Simulation summary

Crystal & Space group & System & Method & Remark & Result & expt. \\
\hline
rhombohedral Na2TaNbO6 & R3 & - & DFT-PBE & without LO-TO splitting & highest-frequency Γ mode without LO–TO splitting 899 cm-1 & - \\
orthorhombic Fe3NiB2 & Fmm2 & +1.2% shear strain between [100] and [010] & DFT-PBEsol & - & average DOS within approximately ±0.2 eV of the Fermi level 0.748 states/eV per atom; spin polarization near the Fermi level -17.62 %; largest atomic spin magnetic moment 1.973 μ_B; strain energy 0.543 meV/atom; τ 1.674 GPa & - \\
orthorhombic Pb3Sn3STe5 & Pmmm & - & PET-OMAD-S (machine-learned potential) & - & G_VRH 21.53 GPa; Young's modulus E in the Hill approximation 55.38 GPa; Voigt-Reuss-Hill Poisson ratio ν_VRH 0.286; longitudinal acoustic velocity (polycrystalline average) 3.131 km s⁻¹; shear sound speed (polycrystalline) 1.714 km s⁻¹; θ_D^el 180.9 K & - \\
GaAl3O6 & R3 & +1.5% uniaxial strain along [0001] & DFT-PBEsol & - & volume per atom 9 Å3/atom & - \\
4H-ZnS & - & started as P63mc & DFT (r2SCAN) & - & volume per atom 20 Å3/atom & volume 19.81 Å³/atom (4-layer polytype, diffraction) \\
A15 V3Ga & Pm-3n & +2% biaxial strain in the (001) plane, other dimensions held & DFT-PBE & - & average DOS within approximately ±0.2 eV of the Fermi level 1.880 states/eV per atom; spin polarization near the Fermi level -3.86 %; largest atomic spin magnetic moment 0.115 μ_B; direction-averaged in-plane stress σ_ip (positive for tension) 6.522 GPa & - \\
rhombohedral ordered CdS0.8Se0.2 & R3m & -1.6% biaxial strain in the (10-10) plane & DFT-PBEsol & doubtful: the differences between the cells may be largely numerical noise or rounding & hole conductivity effective mass (directional harmonic mean) 0.284 m₀ & - \\
trigonal ordered SnS1.25Se0.75 & P3m1 & -4.5% biaxial strain in the (0001) plane & PBE+D3(BJ) & - & volume per atom 22 Å3/atom & - \\
trigonal Mo2SSeTe2 & P3m1 & - & rev-vdW-DF2 & - & theoretical E_gap 0.2 eV & - \\
NbSe2 & - & sheet, -0.75% biaxial strain in its plane & MACE-MPA-0 (machine-learned potential) & without LO-TO splitting & highest-frequency Γ mode without LO–TO splitting 289 cm-1 & - \\
monoclinic Tl2Cu2Cl3Br3 & Cm & - & DFT-PBEsol & - & heat of formation -0.7 eV per atom & - \\
Bi2PCl2I & - & sheet & rev-vdW-DF2 & - & CBM depth below vacuum 3.9 eV & - \\